[WC] cubic ReO3 (Pm-3m): lowest optical phonon at the zone centre (negative if imaginary) = 368.0 cm⁻¹
[PET-OMat-S+D3(BJ) (machine-learned potential)] Mo4SSe4Te3 (P3m1), +2% biaxial strain in the (0001) plane: lowest optical phonon at the zone centre (negative if imaginary) = 17.47 cm⁻¹
[DFT-PBEsol] cubic LaAlO3 (Pm-3m), +1.6% biaxial strain in the (001) plane: lowest optical phonon at the zone centre (negative if imaginary) = 127.1 cm⁻¹
[DFT-r2SCAN] wurtzite CdS: lowest optical phonon at the zone centre (negative if imaginary) = 42.71 cm⁻¹
[DFT-PBE] zinc-blende ZnSe (F-43m), +1.5% (001) biaxial strain: lowest optical phonon at the zone centre (negative if imaginary) = 208.6 cm⁻¹
[PET-MAD-S 1.6 (machine-learned potential)] SnCs4S4 (P-43m): lowest optical phonon at the zone centre (negative if imaginary) = 42.77 cm⁻¹
[DFT-PBE] AlGa5N6 (P31m), -0.75% (0001) biaxial strain: lowest optical phonon at the zone centre (negative if imaginary) = 143.5 cm⁻¹, mean electronic relative permittivity = 5.653, long-wavelength refractive index (mean over directions) = 2.377, birefringence (extraordinary less ordinary index) = 0.048
[DFT-r2SCAN] rosiaite (PbSb2O6): lowest optical phonon at the zone centre (negative if imaginary) = 73.66 cm⁻¹, mean electronic relative permittivity = 4.079, long-wavelength refractive index (mean over directions) = 2.020, birefringence (extraordinary less ordinary index) = -0.046 [measured: refractive index 2.092 (at 589 nm, in the basal plane, immersion in Cargille liquids)]
[MACE-MPA-0 (machine-learned potential)] ScAuCa2O4 (P4/mmm): lowest optical phonon at the zone centre (negative if imaginary) = -155.2 cm⁻¹
[DFT-PBE] HfGeO4 (P-4m2): lowest optical phonon at the zone centre (negative if imaginary) = 30.66 cm⁻¹
[DFT-r2SCAN] RhNiAl2 (P4/mmm): lowest optical phonon at the zone centre (negative if imaginary) = 157.4 cm⁻¹
[PET-MAD-S 1.6 (machine-learned potential)] HgBaF4 (R-3m): lowest optical phonon at the zone centre (negative if imaginary) = 46.47 cm⁻¹
[DFT-r2SCAN] Al3ScC3 (P63/mmc), +0.75% (0001) biaxial strain: lowest optical phonon at the zone centre (negative if imaginary) = 34.75 cm⁻¹
[MACE-MPA-0 (machine-learned potential)] CuSnCd2O4 (P4mm) (remark: doubtful: it relaxed to a cell whose proportions differ from the given one's by over 8%): lowest optical phonon at the zone centre (negative if imaginary) = -35.00 cm⁻¹
[MACE-MPA-0 (machine-learned potential)] Bi2SnS2Te2 (I-4m2): lowest optical phonon at the zone centre (negative if imaginary) = -176.3 cm⁻¹
[vdW-DF2] GaN (P-6m2) (remark: doubtful: it relaxed to a cell whose proportions differ from the given one's by over 8%): lowest optical phonon at the zone centre (negative if imaginary) = 41.00 cm⁻¹
[DFT-PBE] Ti2PbBaO6 (Pmm2): lowest optical phonon at the zone centre (negative if imaginary) = 68.52 cm⁻¹, mean electronic relative permittivity = 5.739, long-wavelength refractive index (mean over directions) = 2.396
[PET-OMat-S (machine-learned potential)] ordered SnS0.5Se0.5 (Pmm2), -1.5% [010] uniaxial strain: lowest optical phonon at the zone centre (negative if imaginary) = -62.44 cm⁻¹
[GFN1-xTB (tight binding)] hexagonal-diamond Ge (P63/mmc), ε = +2.4% along [11-20], all other strain components zero: lowest optical phonon at the zone centre (negative if imaginary) = 50.40 cm⁻¹
[DFT-PBE] cubic InN, +3% (111) biaxial strain: lowest optical phonon at the zone centre (negative if imaginary) = 399.4 cm⁻¹
[DFT-r2SCAN] CaCd2Sb2 (P-3m1): lowest optical phonon at the zone centre (negative if imaginary) = 47.11 cm⁻¹
[GFN1-xTB (tight binding)] BN, atomically thin sheet, isotropic in-plane strain of +1%: lowest optical phonon at the zone centre (negative if imaginary) = 703.7 cm⁻¹
[PET-MAD-S 1.6 (machine-learned potential)] PbSe, sheet: lowest optical phonon at the zone centre (negative if imaginary) = 138.6 cm⁻¹
[GFN1-xTB (tight binding)] SnSi11 (P-4m2), +2% biaxial strain in the (001) plane: lowest optical phonon at the zone centre (negative if imaginary) = 52.88 cm⁻¹